| Compound | Space group | System | Theory | Remark | Result | observed |
|---|---|---|---|---|---|---|
| Hf2Ta3C5 | Immm, orthorhombic | (010) surface plane, t_film = 6.8 Å | DFT-PBE | - | work function 3.61 eV | - |
| Mg2Zn2S3Te | Amm2, orthorhombic | Al_Zn defect, substitution level 1/8 | PET-OMAD-S (machine-learned potential) | - | substitutional energy 0.17 eV | - |
| Ni3S2 | R32, rhombohedral | (0001) surface plane, t_film = 9.5 Å | DFT-PBE | - | D(E) averaged from about 0.2 eV below to about 0.2 eV above EF 0.942 states/eV per atom | - |
| SiGe3N4O2 | P1, triclinic | - | PBE+D3(BJ) | - | conduction-band effective mass 0.37 m_e | - |
| Ca2ZnN2 | I4/mmm, tetragonal | H_i (q = 0) defect, relative to the pure elements, supercell of 25 atoms | DFT-PBE | doubtful: it includes the strain energy of another functional's geometry | ΔEf 0.27 eV | - |
| Au5CuSn6 | P-3m1, trigonal | v_Sn (q = 0) defect (site 3 of 3), simulation box of 36 atoms | RPBE | - | D(E) averaged from about 0.4 eV below to about 0.4 eV above EF 0.354 states/eV per atom | - |
| Bi2O2Se | I4/mmm, tetragonal | - | HSEsol | - | calculated band gap 1.07 eV | - |
| ScAu2 | I4/mmm, tetragonal | (100) surface plane, t_film = 7.0 Å | DFT-r2SCAN | - | D(E) averaged from about 0.2 eV below to about 0.2 eV above EF 0.478 states/eV per atom | - |
| AuSn4 | C2/c, monoclinic | Sn_i (q = 0) defect, simulation box of 30 atoms | DFT-r2SCAN | - | D(E) averaged from about 0.4 eV below to about 0.4 eV above EF 0.403 states/eV per atom | - |
| In | Im-3m | (111) surface, 7.7 Å film | DFT-PBE | doubtful | D(E) averaged from about 0.2 eV below to about 0.2 eV above EF 0.450 states/eV per atom | - |
| beta-FeB | - | (001) surface plane, t_film = 4.0 Å | DFT-r2SCAN | - | work function 4.68 eV | FeB (Pnma): work function = 3.6 eV |
| MoReS2Te2 | Cm | - | r²SCAN+rVV10 | doubtful: it includes the strain energy of another functional's geometry | E_form -0.38 eV/atom | - |
| VSnS4 | P2/m, monoclinic | - | PBE+D3(BJ) | - | length of lattice vector a 5.419 Å; unit-cell parameter b 3.441 Å; cell length c 6.268 Å; volumetric mass density 4.232 g cm⁻³; lattice parameter β (conventional cell) 90.78 ° | - |
| ordered Hf0.5Zr0.5O2 | Pc, monoclinic | v_O (q = 0) defect (site 3 of 4), simulation box of 24 atoms | DFT-r2SCAN | - | calculated widest gap in the density of states around EF 2.354 eV; calculated gap between the highest occupied and lowest unoccupied levels 1.526 eV | - |
| BP | P63/mmc | sheet, 3 layers | DFT (LDA) | - | energy of cleavage 0.19 J/m^2 | - |
| ZnBi | Pbca, orthorhombic | - | MACE-MPA-0 (machine-learned potential) | - | average volume per atom 27.9 Å³/atom | ZnBi (P63mc): volume = 33.44 Å³/atom (diffraction) |